At the PBEsol level, Pb2SiO4 (I4/mmm, tetragonal) shows a volume of 12.7 Å³ per atom. Experiment gives Pb2SiO4 (C2) a volume of 16.01 Å³/atom (diffraction). According to HSEsol, Ti3CoPt2Ge3 (R32, rhombohedral) has a density of states within about 0.4 eV of the Fermi level of 0.385 states/eV per atom. At the LDA level, NbPt2Ni (C2/m, monoclinic) shows a magnetic moment of 0.00 μB per atom. At the MACE-MPA-0 (machine-learned potential) level, RbKAuSb (Ama2, orthorhombic) shows a volume of 36.8 Å³ per atom.